First-principles data

1. ZrZn2Si in P4/mmm, no. 123: AM05 near-Fermi-level density of states (DOS, window half-width ≈ 0.2 eV) 0.268 states/eV per atom, mean Fermi velocity ⟨vF⟩ 7.938 10⁵ m/s
2. Sn7Sb in I-42m, no. 121, same cell size and shape as Sn7Ge: r²SCAN near-Fermi-level density of states (DOS, window half-width ≈ 0.2 eV) 0.413 states/eV per atom
3. A15 V3Pt, biaxially strained by +1.6% in the (001) plane: MS-PBEl near-Fermi-level density of states (DOS, window half-width ≈ 0.2 eV) 1.359 states/eV per atom, strain energy per atom 9.412 meV per atom, ⟨σ∥⟩ (tension positive) 6.778 GPa
4. MgHfPtZn in F-43m, no. 216: TM near-Fermi-level density of states (DOS, window half-width ≈ 0.2 eV) 0.441 states/eV per atom, mean Fermi velocity ⟨vF⟩ 4.250 10⁵ m/s
5. Cu2CdPbS2Se2 in C2, no. 5, shear strain of +3.6% between the [010] and [100] directions: r2SCAN+SOC near-Fermi-level density of states (DOS, window half-width ≈ 0.2 eV) 0.217 states/eV per atom
6. La4Pd2Zn2BC in I4/mmm, no. 139, uniaxial strain ε = +2.4% along [100]: GGA-PBEsol near-Fermi-level density of states (DOS, window half-width ≈ 0.2 eV) 0.670 states/eV per atom, strain energy per atom 1.899 meV per atom, uniaxial stress (tension positive) 1.106 GPa
7. Ta4WRu3 in P4/mmm, no. 123: HSE near-Fermi-level density of states (DOS, window half-width ≈ 0.2 eV) 0.628 states/eV per atom
8. Y4AsTe3 in Cmmm, no. 65: BEEF-vdW near-Fermi-level density of states (DOS, window half-width ≈ 0.2 eV) 0.448 states/eV per atom
9. ZrTiSi in P-62m, no. 189: HISS near-Fermi-level density of states (DOS, window half-width ≈ 0.2 eV) 0.382 states/eV per atom
10. LaNi2Ge2 in I4/mmm, no. 139: r2SCAN+SOC near-Fermi-level density of states (DOS, window half-width ≈ 0.2 eV) 0.789 states/eV per atom
11. Ir, ε_biax = +1.6% in the (111) plane, all other strains zero: HSEsol near-Fermi-level density of states (DOS, window half-width ≈ 0.2 eV) 0.751 states/eV per atom, mean Fermi velocity ⟨vF⟩ 9.212 10⁵ m/s
12. CaPtP in P63/mmc, no. 194: r²SCAN near-Fermi-level density of states (DOS, window half-width ≈ 0.2 eV) 0.456 states/eV per atom, Hill shear modulus 39.21 GPa, isotropic Young's modulus in the Voigt–Reuss–Hill (VRH) scheme 104.2 GPa, second-order elastic constant C11 208.2 GPa, second-order elastic constant C12 137.5 GPa, second-order elastic constant C13 48.16 GPa
13. ZrS in P4/nmm, no. 129, ε_biax = +1.6% in the (110) plane, all other strains zero: optB88-vdW near-Fermi-level density of states (DOS, window half-width ≈ 0.2 eV) 0.735 states/eV per atom, strain energy per atom 8.330 meV per atom, ⟨σ∥⟩ (tension positive) 4.447 GPa
14. InAg in P63/mmc, no. 194: r2SCAN+rVV10 near-Fermi-level density of states (DOS, window half-width ≈ 0.2 eV) 0.406 states/eV per atom, mean Fermi velocity ⟨vF⟩ 11.19 10⁵ m/s
15. WPt2 in I4/mmm: GAM (remark: doubtful: the average over energy may be far from the value at the Fermi level itself, and can even change the other way) near-Fermi-level density of states (DOS, window half-width ≈ 0.2 eV) 0.649 states/eV per atom
16. CuAl5 in P-62m, no. 189: r2SCAN+rVV10 near-Fermi-level density of states (DOS, window half-width ≈ 0.2 eV) 0.372 states/eV per atom
17. WRh2Cu in I4/mmm, no. 139: BLYP near-Fermi-level density of states (DOS, window half-width ≈ 0.2 eV) 0.514 states/eV per atom, mean Fermi velocity ⟨vF⟩ 5.061 10⁵ m/s
18. ScV5 in Cmmm, no. 65, same cell size and shape as ScMo5: WC near-Fermi-level density of states (DOS, window half-width ≈ 0.2 eV) 1.602 states/eV per atom
19. AuBe5-type ZrCu5: WC near-Fermi-level density of states (DOS, window half-width ≈ 0.2 eV) 0.556 states/eV per atom
20. BaMgAl in I4/mmm, no. 139, uniaxial strain ε = -2% along [110]: GGA-PBEsol near-Fermi-level density of states (DOS, window half-width ≈ 0.2 eV) 0.705 states/eV per atom, strain energy per atom 1.609 meV per atom, uniaxial stress (tension positive) -0.842 GPa
21. RuPdSi in F-43m, no. 216: GGA-PBEsol near-Fermi-level density of states (DOS, window half-width ≈ 0.2 eV) 0.679 states/eV per atom, mean Fermi velocity ⟨vF⟩ 5.229 10⁵ m/s, Hill shear modulus 67.75 GPa, isotropic Young's modulus in the Voigt–Reuss–Hill (VRH) scheme 183.8 GPa, second-order elastic constant C11 387.3 GPa, second-order elastic constant C12 126.9 GPa
22. Co2AuCu in P4/mmm, no. 123: HSE near-Fermi-level density of states (DOS, window half-width ≈ 0.2 eV) 0.294 states/eV per atom, electron spin polarization in an energy window around EF -22.80 %, Hill shear modulus 40.63 GPa, isotropic Young's modulus in the Voigt–Reuss–Hill (VRH) scheme 110.5 GPa, second-order elastic constant C11 165.4 GPa, second-order elastic constant C12 157.2 GPa
23. FeGe2 in I4/mcm, +2.4% biaxial strain in the (110) plane, other dimensions held: LAK near-Fermi-level density of states (DOS, window half-width ≈ 0.2 eV) 0.326 states/eV per atom, electron spin polarization in an energy window around EF 19.16 %, highest spin moment of any atom 2.423 μ_B [measured: unstrained FeGe2 (I4/mcm): ordered moment = 1.2 μB (for Fe)]
24. Ta3HfW2 in P4/mmm, no. 123: r2SCAN+SOC near-Fermi-level density of states (DOS, window half-width ≈ 0.2 eV) 0.985 states/eV per atom